When V$_4$NiPd (No. 65) (-3% biaxial strain in the (001) plane) is calculated with hybrid DFT (HSE06), the V/N is 12.6 Å³ per atom. We ran MS1 on cubic ReO$_3$ and found that its V/N is 13.4 Å³ per atom. In the lab, it shows a volume of 13.02 Å³/atom (diffraction). When Ge$_3$Pb$_{11}$ (No. 160) is calculated with DFT (r2SCAN), the V/N is 37.6 Å³ per atom. We ran DFT (PBEsol) on MoAg (No. 11) and found that its V/N is 16.0 Å³ per atom. We ran PET-OMAD-S (machine-learned potential) on MgAs$_2$O$_6$ (No. 162) and found that its V/N is 10.3 Å³ per atom. We ran DFT (r2SCAN) on LaLuV$_2$O$_8$ (No. 119) and found that its V/N is 14.0 Å³ per atom. When CaY$_2$SnO$_6$ (No. 146) (+3% biaxial strain in the (10-10) plane) is calculated with DFT (r2SCAN), the V/N is 14.4 Å³ per atom. We ran PET-MAD-S 1.6 (machine-learned potential) on RhAsSe (Pca21) and found that its V/N is 17.7 Å³ per atom. We ran r²SCAN+SOC on ScRhAgAu (No. 47) and found that its V/N is 16.5 Å³ per atom. We ran DFT (PBEsol) on orthorhombic PdSi (-1.2% biaxial strain in the (100) plane) and found that its V/N is 14.4 Å³ per atom. Measurements on unstrained PdSi (Pnma) find a volume of 14.65 Å³/atom (diffraction). When Sb$_2$Se$_2$S (No. 12) is calculated with PET-OMAD-S+D3(BJ) (machine-learned potential), the V/N is 24.0 Å³ per atom. When Ba4Te3O (Pm-3m) is calculated with DFT (r2SCAN), the V/N is 39.9 Å³ per atom.